CsPbBr$_2$I (space group No. 123), biaxial ε$_∥$ = +1.6%, (100) plane by PBE+D3 (remark: without LO-TO splitting) -> highest phonon wavenumber at q = 0 (without LO–TO splitting) 82 cm⁻¹
SbNbS$_4$ (space group No. 187), biaxial ε$_∥$ = +1%, (0001) plane by PBE+D3(BJ) (remark: without LO-TO splitting) -> highest phonon wavenumber at q = 0 (without LO–TO splitting) 365 cm⁻¹
TaRuN2 (space group P-6) by MACE-MPA-0 (machine-learned potential) (remark: without LO-TO splitting) -> highest phonon wavenumber at q = 0 (without LO–TO splitting) 468 cm⁻¹
O3-type KCrO$_2$ by PET-OMat-S (machine-learned potential) (remark: not the ground state; without LO-TO splitting) -> highest phonon wavenumber at q = 0 (without LO–TO splitting) 523 cm⁻¹
rock-salt KCl by PBE+D3 (remark: without LO-TO splitting) -> highest phonon wavenumber at q = 0 (without LO–TO splitting) 120 cm⁻¹; vs measured: highest zone-centre phonon = 145.4 cm⁻¹
β′-AuZn by PET-OMat-S (machine-learned potential) (remark: without LO-TO splitting) -> highest phonon wavenumber at q = 0 (without LO–TO splitting) 129 cm⁻¹
rock-salt InN (space group No. 225), +2.4% biaxial (001) strain at constant perpendicular cell length by GFN1-xTB (tight binding) (remark: without LO-TO splitting) -> highest phonon wavenumber at q = 0 (without LO–TO splitting) 271 cm⁻¹; vs measured: InN (F-43m): highest zone-centre phonon = 457 cm⁻¹ (film, Raman scattering)
rhombohedral Sb (space group No. 166), shear strain of +6.75% between the [0001] and [1$\bar{1}$00] directions by LDA (remark: without LO-TO splitting) -> highest phonon wavenumber at q = 0 (without LO–TO splitting) 137 cm⁻¹; vs measured: Sb (R-3m): highest zone-centre phonon = 150 cm⁻¹ (at room temperature, by Raman spectroscopy, on crystalline antimony of 99.999% purity)
CeZrNi$_4$ (space group No. 216) by PET-OMat-S (machine-learned potential) (remark: without LO-TO splitting) -> highest phonon wavenumber at q = 0 (without LO–TO splitting) 289 cm⁻¹
Tl$_2$TeCl$_6$ (space group No. 225), +2% strain applied along the [001] axis by PET-MAD-S 1.6 (machine-learned potential) (remark: without LO-TO splitting) -> highest phonon wavenumber at q = 0 (without LO–TO splitting) 302 cm⁻¹
ZrZn (space group Pm-3m) by optB88-vdW (remark: without LO-TO splitting) -> highest phonon wavenumber at q = 0 (without LO–TO splitting) 167 cm⁻¹
B$_2$AlP$_2$As (space group No. 156), -1.2% strain applied along the [0001] axis by PBE+D3 (remark: without LO-TO splitting) -> highest phonon wavenumber at q = 0 (without LO–TO splitting) 769 cm⁻¹